DFT results

- MoCrN2 (P3m1, no. 156): rSCAN (remark: doubtful) electronic density of states near the Fermi level (within about 0.2 eV) 0.539 states/eV per atom
- NbTaV2O8 (Imm2, no. 44), [010] axis strained uniaxially by -2.4%: GGA-PBE electronic density of states near the Fermi level (within about 0.4 eV) 0.378 states/eV per atom, spin polarisation of the electronic states near the Fermi level 93.66 %, max. atomic spin moment m_s 1.760 μB, ΔE vs. the undeformed cell 8.452 meV atom⁻¹, uniaxial stress (tension positive) -9.799 GPa
- AlGa3As4 (P-4m2, no. 115), -1% equibiaxial strain in (001): GGA-PBE (remark: without LO-TO splitting) highest Γ-point phonon frequency 372 cm⁻¹
- Ag3Sb (P-6m2), +2% biaxial strain in the (0001) plane: AM05 (remark: doubtful) electronic density of states near the Fermi level (within about 0.2 eV) 0.367 states/eV per atom, average Fermi velocity 9.268 10⁵ m/s
- BiSbSe2Te, two-dimensional crystal: GGA-PBE unit-cell parameter a 4.207 Å, lattice parameter b 7.304 Å, ⟨d_NN⟩ 2.905 Å, distance between the outermost atomic planes 7.275 Å
- Au2KBr3 (Cmcm, no. 63): LDA CBM effective mass 0.84 m0
- CoRuWTi (P4mm, no. 99): PET-OMat-S (machine-learned potential) elastic constant C44 100.2 GPa, Poisson's ratio (Voigt–Reuss–Hill average) 0.328, aggregate compressional wave velocity V_P 5.249 km s⁻¹, transverse wave speed c_T in a polycrystalline solid 2.655 km s⁻¹, θ_D from the mean sound velocity 367.6 K
- Zn5MgSTe5 (P3m1, no. 156): GGA-PBEsol (remark: without LO-TO splitting) highest Γ-point phonon frequency 313 cm⁻¹
- SnC8Si (Cm): r²SCAN formation enthalpy 0.8 eV atom⁻¹
- Ti2ZrPb3O9 (Pmm2, no. 25), +2% equibiaxial strain in (001): GLLB-SC (remark: doubtful) CBM effective mass 1.60 m0
- MoWS4 (P-6m2, no. 187): LDA average volume per atom 17 Å³/atom
- Cu2OSe (P-4m2), +6.75% shear strain between [100] and [001]: LDA calculated bandgap 0.0 eV
- InMo3S3 (P63/m, no. 176): PET-OMAD-S (machine-learned potential) (remark: without LO-TO splitting) highest Γ-point phonon frequency 358 cm⁻¹
- L12 PtNi3: r²SCAN magnetization M 0.7 μB/atom; vs experiment: saturation moment per atom = 0.38 μB (Cu3Au type (L1_2), ordered, annealed, ordered; extrapolated to 0 K)
- SrSnS3 (Pnma), +4.5% uniaxial strain along [100]: GGA-PBEsol unit-cell parameter a 8.487 Å, lattice parameter b 3.833 Å, cell parameter along the c axis 13.86 Å, crystallographic density D_x 4.455 g/cm^3, ⟨d_NN⟩ 2.634 Å, shortest Sn nearest-neighbour distance 2.458 Å
- strontium nitride bromide (Sr2NBr) (R-3m, no. 166), lattice fixed to that of Sr2NCl: HSE06@PBE calculated bandgap 3.0 eV
- Ni4RhMnMg2C2 (I4/mmm, no. 139): PET-OMat-S (machine-learned potential) (remark: not the ground state) lowest q = 0 optical phonon frequency ν_opt (minus sign if imaginary) 96.91 cm⁻¹
- VW2N3 (P-6, no. 174): LAK electronic density of states near the Fermi level (within about 0.2 eV) 0.614 states/eV per atom
- Rb2ZnSeSO6 (R-3m): SevenNet-0 (machine-learned potential) isotropic shear modulus μ (Hill approximation) 7.36 GPa, polycrystalline Young's modulus (Hill) 20.91 GPa, elastic constant C11 74.00 GPa, elastic constant C12 65.91 GPa, elastic constant C13 19.24 GPa, elastic constant C33 59.24 GPa
- Ga2Sc2SbN5 (I-4m2, no. 119), lattice fixed to that of Sc2Ga2AlN5: GGA-PBEsol ⟨d_NN⟩ 1.976 Å, mean bond length between the Sb site and its 4 nearest neighbours 2.171 Å
- La4N2Se3 (Pnnm): MACE-MPA-0+D3(BJ) (machine-learned potential) (remark: doubtful: it relaxed to a cell whose proportions differ from the given one's by over 8%) isotropic shear modulus μ (Hill approximation) 25.58 GPa, polycrystalline Young's modulus (Hill) 65.24 GPa
- yttrium nickel borocarbide (YNi2B2C) (I4/mmm, no. 139), +3% equibiaxial strain in (110): GGA-PBEsol unit-cell parameter a 3.531 Å, cell parameter along the c axis 10.62 Å, crystallographic density D_x 6.026 g/cm^3, ⟨d_NN⟩ 1.863 Å, shortest Ni nearest-neighbour distance 2.104 Å, d_max from Ni to its first coordination shell 2.104 Å; vs experiment: unstrained YNi2B2C (I4/mmm): a = 3.533 Å (diffraction)
- Ga4TeSe3 (P3m1), +2.4% uniaxial strain along [11-20], other dimensions held: PBE+rVV10L calculated E_g (direct) 0.248 eV
- PbYPO (P4/mmm, no. 123): MACE-MPA-0 (machine-learned potential) lowest q = 0 optical phonon frequency ν_opt (minus sign if imaginary) -185.5 cm⁻¹
- TaCo6GeSi (P-6, no. 174): GGA-PBEsol average volume per atom 11 Å³/atom
- InSc3O4Se2 (Amm2, no. 38): MACE-MPA-0 (machine-learned potential) (remark: without LO-TO splitting) highest Γ-point phonon frequency 645 cm⁻¹
- MoReO6 (P4mm, no. 99), lattice fixed to that of WMoO6: GGA-PBEsol K_0 125 GPa
- Ga3AlO6 (Cm, no. 8): GGA-PBEsol unit-cell parameter a 12.15 Å, lattice parameter b 3.006 Å, cell parameter along the c axis 5.775 Å, crystallographic density D_x 5.390 g/cm^3, ⟨d_NN⟩ 1.857 Å, lattice angle β of the conventional cell 104.0 °
- Al2GaSb3 (Imm2, no. 44): GGA-PBEsol average volume per atom 29 Å³/atom
- VZr2HfN4 (Pmm2, no. 25), spin polarization neglected: GGA-PBE unit-cell parameter a 3.173 Å, lattice parameter b 4.500 Å, cell parameter along the c axis 6.329 Å, crystallographic density D_x 8.597 g/cm^3, ⟨d_NN⟩ 2.198 Å
- PdPtGeSi (Pmc21, no. 26): GGA-PBE average volume per atom 16 Å³/atom
- GeCr2O4 (Fd-3m, no. 227): r²SCAN (remark: not the ground state) magnetization M 0.9 μB/atom